formula	symmetry	theory	result	experimental value
potassium tetraselenotungstate	Pnma	r2SCAN+rVV10	total (electronic + ionic) dielectric constant 8.7	-
mercuric iodide	P-3m1	r2SCAN+D4	minimum splitting between the top two valence bands near the VBM 0.00 eV; mh* along the lightest direction 0.65 m_0; highest hole effective mass in any crystal direction 2.52 m_0; splitting between the top two valence bands at the VBM 0.00 eV; mean in-plane effective mass of electrons me* 0.45 m_0	HgI2 (phase not stated): hole mass = 1.03 m_e (single crystal, in the basal plane, 1.2 K, cyclotron resonance)
BaHfAs2O6	P-3m1	PBEsol	magnetic moment 0.00 μB per atom	-
calcium chloride	I41/amd	HSE06	mean atomic volume 31.6 Å^3/atom	CaCl2 (Pnnm): volume = 28.09 Å³/atom (diffraction)
Li2Ca3C4	I4/mmm	a learned potential, on a structure that the potential relaxed and DFT didn't	volume of the MLFF-optimized structure without DFT optimization 15.73 Å^3/atom; ΔEf with both energy and relaxation from an ML potential instead of DFT -0.045 eV per atom; ML-potential decomposition energy (negative if stable, structure relaxed by the potential and not by DFT) 134 meV per atom	-
vanadyl arsenate	P4/n	r2SCAN	high-frequency dielectric constant 4.45; wavenumber of the softest optical phonon 119 cm-1; highest zone-centre phonon wavenumber with the longitudinal-optical (LO) correction 1076 cm-1; refractive index for light polarised along the slowest principal axis 2.20; max. principal BEC of V 6.16 e	-
scheelite-type YVO4	I41/a	r2SCAN	calculated band gap Eg 3.18 eV	YVO4 (I41/amd): band gap = 3.5 eV (host of activated phosphor)
layered lithium cobalt oxide	R-3m	a learned potential, Reuss's bound at 300 K, on a structure that the potential relaxed and DFT didn't	bulk modulus in the Reuss approximation at room temperature computed with a machine-learned force field 148.2 GPa	bulk modulus = 149.2 GPa
Al3BeC4Ta	P-3m1	r2SCAN	heat of formation -0.17 eV per atom	-
Ni2P2V	R-3m	r2SCAN	magnetic moment 0.28 μB per atom	-
Be2F6KNa	P1	HSE06, on the structure from r2SCAN+rVV10, of the electrons alone, at long wavelengths	index of refraction calculated with HSE06 1.316; HSE06-calculated refractive-index anisotropy Δn 0.007	-
HNaPd	P4/mmm	r2SCAN	magnetic moment 0.00 μB per atom	-